Simulation summary

When GaPSSe3 (P1, #1) is calculated with DFT-PBEsol, the volume per atom is 24.6 Å3/atom. When ZrBiSe (Immm) is calculated with optB88-vdW, the volume per atom is 25.2 Å3/atom. We ran DFT-PBEsol on fcc Pd (ε_biax = -1.6% in the (110) plane) and found that its volume per atom is 14.4 Å3/atom. In experiments on unstrained Pd (Fm-3m), the volume is 14.75 Å³/atom (diffraction). When NiCoFe (I4mm, #107) is calculated with mBEEF, the volume per atom is 11.0 Å3/atom. When Zn3Cd3S4Se2 (P3m1, #156) is calculated with DFT-HSE06, the volume per atom is 23.8 Å3/atom. We ran HSE06+D3(BJ) on PtZrS2Se2 (Pm, #6) and found that its volume per atom is 20.4 Å3/atom. When Ga4Cu3Ti (P4/mmm, #123) is calculated with DFT-HSE06, the volume per atom is 14.2 Å3/atom. We ran SOGGA on LaBaTe2 (R-3m, #166) and found that its volume per atom is 35.9 Å3/atom.